* RbAlHf<sub>2</sub>S<sub>4</sub>O<sub>2</sub> (Cmmm): LDA (remark: doubtful: the cell and its end members may not have kept one structure) excess enthalpy over a mechanical mixture of P4/mmm RbAlHf<sub>2</sub>O<sub>6</sub> and P4/mmm RbAlHf<sub>2</sub>S<sub>6</sub> -21.60 meV atom⁻¹
* WSSe (P-3m1), two-dimensional (2D) nanosheet, 2 layers: r2SCAN m<sub>h</sub>* (harmonic average over directions) 0.788 m_0
* NaRhO<sub>2</sub> (R-3m): HSE06 calculated band gap 3.1 eV [observed: band gap 1.8 eV (298 K, UV-vis diffuse reflectance)]
* GaAlO3 (Pmn21): MACE-MPA-0 (machine-learned potential) E<sub>f</sub> -2.5 eV per atom
* Ge<sub>5</sub>Sn (P3m1): PBE D(E) averaged from about 0.4 eV below to about 0.4 eV above E<sub>F</sub> 0.088 states/eV per atom
* NbWS<sub>3</sub>Se (P3m1): PBE+D3(BJ) lattice parameter along the a axis 3.259 angstrom, c-axis lattice parameter 12.13 angstrom
* Mo4S2Se3Te3 (Pm): rev-vdW-DF2 mean bond length at the S site for 3-fold coordination 2.493 angstrom
* PdPtSn<sub>8</sub> (C222): PBEsol mean bond length at the Pd site for 8-fold coordination 2.788 angstrom
* GaAl<sub>4</sub>As<sub>3</sub>Sb<sub>2</sub> (R3m): PBEsol E<sub>f</sub> -0.2 eV per atom
* Si<sub>6</sub>Sn<sub>3</sub>GeC<sub>2</sub> (P3), Si<sub>C</sub><sup>0</sup> (site 1 of 2), 36-atom cell: PBE calculated largest energy gap near the Fermi level 0.350 eV, calculated gap between the highest occupied and lowest unoccupied levels 0.350 eV
* MgSnN<sub>2</sub> (R3m), (11-20) surface, 6.8 Å film: PBEsol VBM depth below vacuum 5.1 eV
* W<sub>2</sub>Ti<sub>2</sub>S<sub>5</sub>Te<sub>3</sub> (Cm): r2SCAN+D3(BJ) mean bond length at the Ti site for 4-fold coordination 2.406 angstrom